DFT results

## NaGdGeO₄ in Pnma
HSE06 results
calculated band gap: 5.4 eV

## ordered Ge₀.₅Si₀.₅S₂ in I4̄
HSE06 results
calculated band gap: 3.5 eV

## Dy3ZrN4 in Cmmm
r²SCAN+rVV10 results
remark: 4f levels left out
calculated band gap: 0.0 eV

## BaLu₂O₄ in Pnma
HSE06 results
calculated band gap: 4.7 eV

## InAlO3 in P63/mmc
HSE06 results
calculated band gap: 4.1 eV

## Li₂BaMg(PO₄)₂ in P3̄
HSE06 results
calculated band gap: 7.9 eV

## Na8Tl7Ni8CoF48 in P312
HSE06 results
calculated band gap: 3.1 eV

## CdAlSbTe in R3m
HSE06 results
calculated band gap: 1.7 eV

## PbSc₃Te₂ in Immm
r²SCAN+rVV10 results
calculated band gap: 0.0 eV

## orthorhombic TmCrO₃
r²SCAN+U+rVV10 results
remark: 4f levels left out
calculated band gap: 3.0 eV
measured: optical gap 3.29 eV (from a Tauc plot for a direct gap, at an unstated temperature, by diffuse reflectance, on a powder)

## Cu₂CdGeS₄ in Pc
HSE06 results
calculated band gap: 1.7 eV
measured: Cu2CdGeS4 (Pmn21): band gap 2.04 eV (powder, external quantum efficiency edge)

## NiZnGa4 in I4/mcm
PBEsol results
calculated band gap: 0.0 eV

## Zn₂TiON₂ in P6₃mc
HSE06 results
calculated band gap: 3.5 eV

## PbTi₂O₆ in C2/m
B3LYP results
calculated band gap: 2.5 eV

## Y₃GeO₇ in C222₁
HSE06 results
calculated band gap: 1.6 eV

## HgIn₂S₄ thiospinel
G0W0 with spin-orbit coupling results
calculated band gap: 1.6 eV
measured: band gap 2.0 eV (spinel)

## Ba₆IrO₂ in C2/c
r2SCAN results
calculated band gap: 0.0 eV

## ErMgAu in P-62m
r2SCAN results
remark: 4f levels left out
calculated band gap: 0.0 eV

## Sr₇W₄O₁₉ in C2/m
HSE06 results
calculated band gap: 4.2 eV

## MgCdSi₂P₄ in I4̄
r²SCAN+rVV10 results
calculated band gap: 1.7 eV

## BaZn₂O₃ in Immm
DD-r²SCANH with spin-orbit coupling results
calculated band gap: 4.1 eV

## YSc₃O₆ in Ia3̄
SCAN results
calculated band gap: 4.2 eV

## BiOS in I4/mmm
HSE06 results
calculated band gap: 1.1 eV

## ErBi2O4Cl in P4/mmm
r2SCAN results
remark: 4f levels left out
calculated band gap: 1.9 eV